| formula | symmetry | method | result | experimental value |
|---|---|---|---|---|
| Na2Rh3O6 | C2/m | r2SCAN | nearest-neighbour Rh–O distance 2.03 Å; nearest-neighbour Na–O distance 2.39 Å | - |
| RaPb3Br8 | Pm-3m | HSE06 | calculated electronic band gap 3.57 eV | - |
| Au4Zn3 | R-3m | r2SCAN | ε2^inter(3 eV) 5.4; ε2^inter(5 eV) 3.8 | - |
| Si | P2221 | r2SCAN | Pugh's ductility index (B/G) 1.51; longitudinal sound velocity vL 8.68 km s⁻¹; shear sound velocity 5.14 km s⁻¹; Debye sound velocity vD 5.70 km s⁻¹; Debye characteristic temperature 617 K; minimal lattice thermal conductivity (k_min) 1.4 W/mK | Si (Fd-3m): longitudinal speed of sound 8.99 km/s (single crystal), transverse speed of sound 5.34 km/s, Debye temperature 645 K (single crystal, 280 K) |
| Rb3U2TiTe6 | C2/m | r2SCAN+rVV10 | density of states at the Fermi level with spin-orbit coupling 0.30 per eV per atom | - |
| LaPdGa11 | C2/m | r2SCAN | La 5d orbital occupancy per atom 2.1; occupied La 5d band center relative to the Fermi level -2.69 eV; La 4f orbital occupancy per atom 0.2; occupied La 4f band center relative to the Fermi level -1.16 eV; Pd 4d orbital occupancy per atom 9.2; occupied Pd 4d band center relative to the Fermi level -4.01 eV | - |
| Sc2Ir3Al | Cmmm | r2SCAN | Sc 3d orbital occupancy per atom 1.9; occupied Sc 3d band center relative to the Fermi level -3.36 eV; Ir 5d orbital occupancy per atom 8.1; occupied Ir 5d band center relative to the Fermi level -3.40 eV; Al 3p orbital occupancy per atom 2.3; occupied Al 3p band center relative to the Fermi level -4.45 eV | - |
| Rh3PdSi2 | Pmc21 | r2SCAN | average Bader volume of Rh 15.6 Å^3; average Bader volume of Pd 15.2 Å^3; average Bader volume of Si 9.4 Å^3 | - |
| LaRhPdIn | P-3m1 | r2SCAN | stiffness matrix element C11 132 GPa; stiffness matrix element C12 71.7 GPa; stiffness matrix element C13 56.4 GPa; stiffness matrix element C33 106 GPa; stiffness matrix element C44 26.5 GPa; stiffness matrix element C14 -5.8 GPa | - |
| ZrTiPd | I4mm | r2SCAN | Zr 4d orbital occupancy per atom 3.1; occupied Zr 4d band center relative to the Fermi level -1.61 eV; Ti 3d orbital occupancy per atom 2.8; occupied Ti 3d band center relative to the Fermi level -1.49 eV; Pd 4d orbital occupancy per atom 9.2; occupied Pd 4d band center relative to the Fermi level -3.86 eV | - |
| YBr3 | R-3 | r2SCAN+rVV10 shifted to the HSE06 gap | energy at which direct absorption first reaches 1 per micrometre 5.23 eV; calculated optical absorption onset relative to Eg 0.27 eV; energy at which direct absorption first reaches 10 per micrometre 5.38 eV; direct optical absorption coefficient α at λ = 589 nm 0.00 per μm; ideal solar cell efficiency for a 0.5 μm thick absorber with direct absorption only 0.0 % | - |
| Sc4OsHg3 | P4/mmm | r2SCAN | nearest-neighbour Sc–Os distance 2.79 Å; nearest-neighbour Sc–Hg distance 3.02 Å | - |
| Ac5As2O10Cl | C2/m | HSE06 | calculated electronic band gap 4.69 eV | - |
| Cu5ZnGa2 | P4/mmm | r2SCAN | average Bader volume of Cu 12.2 Å^3; average Bader volume of Zn 11.9 Å^3; average Bader volume of Ga 13.3 Å^3 | - |
| Nb2VPt | P42/mmc | r2SCAN | formation energy per atom -0.44 eV atom⁻¹ | - |
| InBr | Cmcm | r2SCAN+rVV10 | main component Vzz of the EFG tensor at In -5.10 ×10²¹ V/m²; asymmetry parameter η of the In EFG tensor 0.66; absolute value of the nuclear quadrupole coupling constant of indium 95.2 MHz; highest NQR transition frequency for In 15.3 MHz; main component Vzz of the EFG tensor at Br 0.77 ×10²¹ V/m²; asymmetry parameter η of the Br EFG tensor 0.25 | field gradient asymmetry 0.58 (for In, give or take 0.08, at room temperature, by solid-state NMR, on a powder), quadrupole coupling 67 MHz (for In, for ¹¹⁵In, at room temperature, by solid-state NMR, on a powder) |